At the r2SCAN meta-GGA level, Sr2Zn3Al (space group P-6m2) (+2% biaxial strain in the (11-20) plane, other dimensions held) shows a DOS near EF (about ±0.2 eV) of 0.606 states/eV per atom. At the DFT-LDA level, infinite-layer SrCuO₂ (space group P4/mmm) shows a DOS near EF (about ±0.2 eV) of 0.174 states/eV per atom and a mean magnitude of the group velocity on the Fermi surface of 6.821 10⁵ m/s. According to HSE06 hybrid DFT, fluorite-type PtSn₂ (shear strain of +2.25% between the [110] and [001] directions) has a DOS near EF (about ±0.2 eV) of 0.273 states/eV per atom, a mean magnitude of the group velocity on the Fermi surface of 10.47 10⁵ m/s, a strain energy of 1.327 meV atom⁻¹ and a shear stress component of 0.821 GPa. At the DFT (PBEsol) level, tetragonal YAu₂Sn₂ (space group P4/nmm) shows a DOS near EF (about ±0.2 eV) of 0.314 states/eV per atom. At the HSE06 hybrid DFT level, rhombohedral HfCoNiSi₃ (space group R3m) ((0001) in-plane biaxial strain of +1.5%, no out-of-plane cell relaxation) shows a DOS near EF (about ±0.2 eV) of 0.240 states/eV per atom. At the DFT (PBEsol) level, SrO4 (space group C2/c) (remark: doubtful: the average over energy may be far from the value at the Fermi level itself, and can even change the other way) shows a DOS near EF (about ±0.2 eV) of 1.059 states/eV per atom. According to mBEEF, rhombohedral CeZnPO (space group R3̄m) (ε_biax = +0.75% in the (101̄0) plane) has a DOS near EF (about ±0.2 eV) of 0.271 states/eV per atom, a DOS spin polarization near EF of 100 % and a largest on-site spin moment of 0.911 Bohr magnetons. According to HSE06 hybrid DFT, hexagonal NiCo₆Ge (space group P6̄m2) ((0001) in-plane biaxial strain of +1.5%, no out-of-plane cell relaxation) has a DOS near EF (about ±0.2 eV) of 0.204 states/eV per atom, a DOS spin polarization near EF of -20.40 % and a largest on-site spin moment of 2.042 Bohr magnetons. According to r2SCAN meta-GGA, cubic MnCo₂Ge (space group Fm3̄m) has a DOS near EF (about ±0.2 eV) of 0.322 states/eV per atom, a mean magnitude of the group velocity on the Fermi surface of 5.362 10⁵ m/s, a DOS spin polarization near EF of 77.46 % and a largest on-site spin moment of 3.254 Bohr magnetons. As measured, MnCo2Ge (Fm-3m) has an ordered moment of 3.25 μB (for Mn, XMCD). According to BEEF-vdW, Fe3Ge (space group Fm-3m) (+1.5% uniaxial strain along [111]) has a DOS near EF (about ±0.2 eV) of 0.768 states/eV per atom, a mean magnitude of the group velocity on the Fermi surface of 2.906 10⁵ m/s, a DOS spin polarization near EF of -23.84 %, a largest on-site spin moment of 2.539 Bohr magnetons, an E_MAE (easy axis > 0) of 0.002 meV atom⁻¹ and a magnetocrystalline anisotropy energy per unit volume (positive values favor an easy axis) of 0.026 MJ/m³. In the lab, unstrained Fe3Ge (Pm-3m) shows an ordered moment of 2.2 μB (for Fe, magnetization and Mossbauer spectroscopy). At the r²SCAN+rVV10 level, MoOBr2 (space group C2/m) (+2.4% biaxial strain in the (100) plane) shows a DOS near EF (about ±0.2 eV) of 0.409 states/eV per atom, a strain energy of 20.15 meV atom⁻¹ and an average in-plane normal stress (+ tensile, − compressive) of 6.008 GPa. According to r2SCAN meta-GGA, tetragonal CaMoMnP₂ (space group I4̄m2) (remark: doubtful: it relaxed to a cell whose proportions differ from the given one's by over 8%) has a DOS near EF (about ±0.2 eV) of 0.491 states/eV per atom, a DOS spin polarization near EF of -10.31 % and a largest on-site spin moment of 3.264 Bohr magnetons. At the r²SCAN+D3(BJ) level, hexagonal V₂CO (space group P6₃/mmc) (shear strain of +1.2% between the [0001] and [11̄00] directions) shows a DOS near EF (about ±0.2 eV) of 0.547 states/eV per atom, a strain energy of 0.447 meV atom⁻¹ and a shear stress component of 1.322 GPa. At the HSE06 hybrid DFT level, tetragonal Ti₂WGe₂ (space group P4/mbm) shows a DOS near EF (about ±0.2 eV) of 0.263 states/eV per atom, an elastic constant C11 of -46.31 GPa, an elastic constant C12 of 562.5 GPa, an elastic constant C13 of 103.3 GPa, an elastic constant C33 of 262.4 GPa and an elastic constant C44 of 126.1 GPa. According to AM05, hexagonal K₂Au (space group P6/mmm) has a DOS near EF (about ±0.2 eV) of 0.331 states/eV per atom, a mean magnitude of the group velocity on the Fermi surface of 7.076 10⁵ m/s, a polycrystalline shear modulus in the Voigt-Reuss-Hill approximation of 2.39 GPa, a VRH Young's modulus of 6.82 GPa, an elastic constant C11 of 23.94 GPa and an elastic constant C12 of 23.21 GPa. According to r2SCAN meta-GGA, Mn3FePt2 (space group P4/mmm) (on the lattice of Mn3FeNi2) (remark: doubtful: the run may have ended in a false, metastable or unconverged electronic or spin state) has a DOS near EF (about ±0.2 eV) of 0.866 states/eV per atom, a DOS spin polarization near EF of 8.74 % and a largest on-site spin moment of 3.098 Bohr magnetons. According to HSE06 hybrid DFT, cubic PoSe₃ (space group Im3̄m) (ε_biax = +2.25% in the (001) plane) has a DOS near EF (about ±0.2 eV) of 0.590 states/eV per atom and a mean magnitude of the group velocity on the Fermi surface of 11.96 10⁵ m/s. At the DFT (PBEsol) level, orthorhombic NiPt (space group Pmma) (at a pressure of 3 GPa) shows a DOS near EF (about ±0.2 eV) of 1.629 states/eV per atom, a mean magnitude of the group velocity on the Fermi surface of 2.363 10⁵ m/s, a DOS spin polarization near EF of -48.76 % and a largest on-site spin moment of 0.657 Bohr magnetons. In experiments on Ni0.5Pt0.5 (alloy, Fm-3m) at ambient pressure, the ordered moment is 0.28 μB (for Ni, magnetic diffuse neutron scattering). At the EV93 level, orthorhombic RhCu₅Ir₃ (space group Imm2) shows a DOS near EF (about ±0.2 eV) of 1.094 states/eV per atom. According to DFT (PBEsol), tetragonal ZrNi₈ (space group I4/mmm) has a DOS near EF (about ±0.2 eV) of 1.336 states/eV per atom, a DOS spin polarization near EF of -44.19 % and a largest on-site spin moment of 0.280 Bohr magnetons. According to HSE06 hybrid DFT, trigonal Ti₆O (space group P3̄1m) (+1% axial strain in the [0001] direction) has a DOS near EF (about ±0.2 eV) of 0.468 states/eV per atom. According to r2SCAN meta-GGA, orthorhombic Cu₂PbTe₃ (space group Imm2) (at a pressure of 2 GPa) has a DOS near EF (about ±0.2 eV) of 0.480 states/eV per atom, a polycrystalline shear modulus in the Voigt-Reuss-Hill approximation of 15.04 GPa, a VRH Young's modulus of 41.44 GPa, a polycrystalline Poisson's ratio ν (Hill average) of 0.378, a polycrystalline P-wave velocity of 3.322 km s⁻¹ and a transverse elastic wave velocity in the polycrystal of 1.473 km s⁻¹. At the rSCAN level, cubic TiAl₃ (ε_biax = +1.5% in the (001) plane) shows a DOS near EF (about ±0.2 eV) of 0.564 states/eV per atom, a mean magnitude of the group velocity on the Fermi surface of 5.307 10⁵ m/s, a strain energy of 4.750 meV atom⁻¹ and an average in-plane normal stress (+ tensile, − compressive) of 3.344 GPa. According to HSE06 hybrid DFT, rhombohedral Zr₃O (space group R3̄c) (ε_biax = +2% in the (112̄0) plane) has a DOS near EF (about ±0.2 eV) of 0.274 states/eV per atom, a strain energy of 10.34 meV atom⁻¹ and an average in-plane normal stress (+ tensile, − compressive) of 4.361 GPa. At the HSE06 hybrid DFT level, trigonal Tl₂Se (space group P3̄m1) shows a DOS near EF (about ±0.2 eV) of 0.026 states/eV per atom. According to r2SCAN meta-GGA, tetragonal AgCu₃Al₃ (space group I4mm) has a DOS near EF (about ±0.2 eV) of 0.195 states/eV per atom. According to r2SCAN meta-GGA, tetragonal Zr₂Ta₃NbN₂ (space group P4mm) (ε_biax = +1.6% in the (001) plane) has a DOS near EF (about ±0.2 eV) of 0.607 states/eV per atom, a strain energy of 7.053 meV atom⁻¹ and an average in-plane normal stress (+ tensile, − compressive) of 4.607 GPa. At the HSE06 hybrid DFT level, hexagonal Mo₃Co₂Ni (space group P6̄m2) (in the unit cell of Mo₃Ru₂Ni) shows a DOS near EF (about ±0.2 eV) of 0.634 states/eV per atom, a DOS spin polarization near EF of 12.12 % and a largest on-site spin moment of 2.051 Bohr magnetons. At the MS-B86bl level, cubic Ru₅Rh₃ (space group Im3̄m) shows a DOS near EF (about ±0.2 eV) of 1.494 states/eV per atom, a DOS spin polarization near EF of -13.70 % and a largest on-site spin moment of 1.221 Bohr magnetons. At the rMS-RPBEl level, Ti6MoFe (space group I4/mmm) (+2.25% uniaxial strain along [001], other dimensions held) shows a DOS near EF (about ±0.2 eV) of 1.278 states/eV per atom. According to DFT-LDA, orthorhombic GaBNSb (space group Cmm2) has a DOS near EF (about ±0.2 eV) of 0.251 states/eV per atom and a mean magnitude of the group velocity on the Fermi surface of 6.212 10⁵ m/s. According to SOGGA, monoclinic MoIrNi (space group P2₁/m) (ε_biax = -1.5% in the (001) plane) has a DOS near EF (about ±0.2 eV) of 0.748 states/eV per atom.